Compound, Space group, System, Theory, Remark, Result, experiment
IrNb2Si2(100), #127, thickness t = 6.1 Å, HSE06, -, calculated band gap 0.00 eV, -
alpha-NiS, P63/mmc, "P substituting for S, under -1.5% of biaxial strain in the (0001) plane, 16.7% P", AM05, -, density of states within about 0.4 eV of the Fermi level 0.627 states/eV per atom, -
CrHfSi(100), #62, thickness t = 13.3 Å, BLYP, -, density of states within about 0.2 eV of the Fermi level 0.689 states/eV per atom; spin polarisation near the Fermi level 0.95 %; largest spin moment on one atom 3.155 μB, -
strontium selenate(001), #63, thickness t = 11.3 Å, PBEsol, -, electron affinity 3.52 eV, -
Heusler Co2FeSi, -, "Rh replacing Fe (Rh_Fe), 1 out of 8", HSE06, doubtful, net spin moment of the cell 45 μB, -
Mg2GaAl2, P2/m, "(001) surface, 20.7 Å film", MS-B86bl, -, surface energy 0.94 J/m2, -
YPtPdIn, F-43m, "(110) surface, 4.7 Å film", r2SCAN, -, work function 3.30 eV, -
D022 titanium trialuminide, -, "Mn replacing Al (Mn_Al) (site 1 of 2), 1 out of 27", PBEsol, -, substitution energy 1.28 eV, -
strontium orthostannate, #138, "C replacing O (C_O) (site 1 of 3), 1 out of 16", r2SCANh, -, calculated widest gap near the Fermi level 1.750 eV; calculated gap between filled and empty levels 1.750 eV; net spin moment of the cell 2 μB; largest spin moment on one atom 1.242 μB, "undoped Sr2SnO4 (Cmce): optical gap = 4.6 eV (roughly, at an unstated temperature, by optical absorption)"
Pd2AuTe6, P-31m, -, r2SCAN, -, formation energy -0.24 eV/atom, -
ordered Ta0.5Nb0.5Co3, #123, -, r2SCAN, -, density 11.15 g/cm³; mean distance to the nearest neighbour 2.545 Å; mean distance from Ta to its 12 nearest neighbours 2.547 Å; mean distance from Nb to its 12 nearest neighbours 2.545 Å, -
KNaAl2Si2, P4mm, "neutral Na vacancy, 48-atom cell", LDA, doubtful, net spin moment of the cell 0.000 μB; largest spin moment on one atom 0.000 μB, -
N2NbY(010), #62, thickness t = 4.9 Å, r2SCAN, -, surface energy 2.15 J/m2, -
Ti5Rh4Pd, P4/mmm, -, r2SCAN, -, density of states within about 0.2 eV of the Fermi level 1.117 states/eV per atom, -
Mg3Y3CuZn2, P-62m, "(10-10) surface, 6.4 Å film", PBEsol, -, surface energy 1.30 J/m2, -
GaOSr3, #221, -, MACE-MPA-0 (machine-learned potential), -, bulk modulus 37 GPa, -
Cu5MgSc6(010), #65, thickness t = 13.8 Å, BEEF-vdW, -, density of states within about 0.2 eV of the Fermi level 0.858 states/eV per atom, -
AlFe2Pd8(001), #12, thickness t = 11.6 Å, r2SCAN, -, work function 4.42 eV, -
B4MoNbTa2, #38, "neutral H in an interstitial position (H_i), pure-element reservoirs, 24-atom supercell", BEEF-vdW, doubtful: it includes the strain energy of another functional's geometry, formation energy 1.10 eV, -
BiHO6Se2, #9, "two-dimensional structure, layer number N = 1", HSEsol+SOC, -, electron affinity 2.76 eV, -
barium bismuth oxyborate, #12, -, PBEsol, doubtful, hole mass (harmonic mean over directions) 2.498 m_e, -
YbZn2As2, P-3m1, -, r2SCAN, doubtful, density of states within about 0.4 eV of the Fermi level 2.314 states/eV per atom, -
BaCuSe3Sn(010), #11, thickness t = 8.3 Å, HSE06, -, calculated smallest direct gap 1.233 eV, -
AsFe3(10-10), #194, thickness t = 13.0 Å, HSE06, doubtful, work function 4.52 eV, -